amorphous gallium-antimony-selenium (24 at.% Ga, 9 at.% Sb and 67 at.% Se); r2SCAN with HSE06's shift; theoretical Tauc-plot optical bandgap: 1.714 eV; n (λ = 1550 nm): 2.661
PbAs2O6 (P-31m), Pb vacancy; r2SCAN with HSE06 band edges; photoluminescence linewidth at 300 K for recombination of a conduction-band electron with the defect in charge state -1: 0.73 eV
IrRh2Co2Ca2B4 (Fmmm, No. 69); r2SCAN; absolute value of the nuclear quadrupole coupling constant of iridium: 453 MHz; position of the highest-frequency peak in the iridium NQR spectrum: 227 MHz
MoCrCa2O6 (P21/c, No. 14); r2SCAN+U; theoretical smallest valence-to-conduction band separation at the same k-point: 0.96 eV
BaSi6ON8 (Imm2, No. 44), F_O; r2SCAN with HSE06 band edges (remark: further charges may be stable); luminescence band maximum for radiative capture of a hole by the defect with charge -1: 0.91 eV
BaMg3Au (P21/m); r2SCAN; principal EFG component Vzz at the Au site: 21.6 ×10²¹ V/m²; (Vxx − Vyy)/Vzz at the Au site: 0.94
cubic Ti3Zn2O8, hole carriers; HSE06 with spin–orbit coupling; maximum power factor divided by relaxation time at 600 K: 19 ×10¹⁰ W/(m K² s); maximum power factor divided by relaxation time at 900 K: 20 ×10¹⁰ W/(m K² s)
AuBa5I5 (C2/m, No. 12); r2SCAN+rVV10; distance to the convex hull: 33 meV/atom; cohesive energy: 3.57 eV per atom; electronic density of states at the Fermi level N(EF): 0.61 per eV per atom; bare linear specific-heat coefficient γb: 15.8 mJ/(mol K²); mass per unit volume: 5.08 g/cm3; E_form (SOC): -1.542 eV per atom
ZnPd14Ni (Amm2, No. 38); r2SCAN; ⟨V_Bader⟩(Ni): 11.4 Å^3; ⟨V_Bader⟩(Pd): 15.2 Å^3; ⟨V_Bader⟩(Zn): 11.1 Å^3
Ni2AuGa2 (P4/mbm); r2SCAN; absolute value of the nuclear quadrupole coupling constant of gold: 61.9 MHz; position of the highest-frequency peak in the gold NQR spectrum: 30.9 MHz
spinel zinc cobaltite, using the r2SCAN+U-optimized structure; G0W0 from HSE06; theoretical smallest valence-to-conduction band separation at the same k-point: 4.07 eV [experimental value: ZnCo2O4 (Fd-3m): band gap = 1.3 eV (film, x-ray photoemission and absorption with optical spectroscopy)]
VCsCl14 (C2, No. 5); r2SCAN+rVV10 shifted to the HSE06 gap; direct optical absorption coefficient α at λ = 589 nm: 16 per μm
Au2Pd5Ni2 (P-1, No. 2), 197Au Mössbauer spectrum; r2SCAN; nuclear quadrupole splitting of Au: 0.49 mm/s; principal EFG component Vzz at the Au site: 4.21 ×10²¹ V/m²; (Vxx − Vyy)/Vzz at the Au site: 0.76
PtSrGeSi2 (I4mm, No. 107); r2SCAN; principal EFG component Vzz at the Pt site: -2.21 ×10²¹ V/m²; (Vxx − Vyy)/Vzz at the Pt site: 0.00
Mg2RhIrSn4 (Amm2), 193Ir Mössbauer spectrum; r2SCAN; nuclear quadrupole splitting of Ir: -0.59 mm/s; principal EFG component Vzz at the Ir site: -3.80 ×10²¹ V/m²; (Vxx − Vyy)/Vzz at the Ir site: 0.10
Cu2BaSiSeS3 (P1, No. 1); r2SCAN; root-mean-square displacement of sulfur atoms along a at 298 K: 0.104 angstrom; √⟨u_b²⟩ of S at 298 K: 0.101 angstrom; square root of the c-axis mean-square displacement (MSD) of S at 298 K: 0.127 angstrom
GaAuMg (Pnma, No. 62); r2SCAN; absolute value of the nuclear quadrupole coupling constant of gold: 269 MHz; position of the highest-frequency peak in the gold NQR spectrum: 142 MHz
CuAu(101)/Mo2C(101); r2SCAN+rVV10; ideal work of separation (W_sep): 2.76 J/m2
TcCd2Na3O6 (C2/m, No. 12); r2SCAN shifted to the HSE06 gap; 589 nm refractive index: 1.30
Au3Sm3Sb4 (I-43d, No. 220); r2SCAN+rVV10; principal EFG component Vzz at the Au site: 0.24 ×10²¹ V/m²; (Vxx − Vyy)/Vzz at the Au site: 0.00; absolute value of the nuclear quadrupole coupling constant of gold: 3.16 MHz; position of the highest-frequency peak in the gold NQR spectrum: 1.58 MHz
MnAu2Zn2 (C2/m); r2SCAN; absolute value of the nuclear quadrupole coupling constant of gold: 93.5 MHz; position of the highest-frequency peak in the gold NQR spectrum: 50.8 MHz
aluminum arsenate (I-4, No. 82), at T = 600 K; r2SCAN; phonon thermal conductivity (κph): 6.6 W/(m·K); lattice contribution to thermal conductivity in the isotopically pure limit: 6.6 W/(m·K); phonon thermal conductivity κph in grains of size 100 nm: 5.5 W/(m·K); thermal diffusivity α (lattice only): 3.0 mm²/s; heat-capacity-weighted mean anharmonic linewidth relative to frequency (%): 3.1
In2CaAs2 (R-3m, No. 166), mobile electrons; r2SCAN with spin–orbit coupling (remark: The undoped crystal's own electrons and holes change the coefficient by 10 μV/K or more up to 10¹⁸ per cm³ at 600 K and up to 10¹⁹ at 900 K, and the second set's often at heavier doping and lower temperature too. Those values hang on the gap, and on giving electrons and holes the same relaxation time. r2SCAN usually makes a gap too narrow. HSE06 gives these bands a gap of 0.44 eV); maximum power factor divided by relaxation time at 600 K: 21 ×10¹⁰ W/(m K² s); maximum power factor divided by relaxation time at 900 K: 46 ×10¹⁰ W/(m K² s)
NbC(100) (Fm-3m) on B4C(010) (Cm); r2SCAN+rVV10 (remark: this method failed a lab check: work of separation); separation work: 2.10 J/m2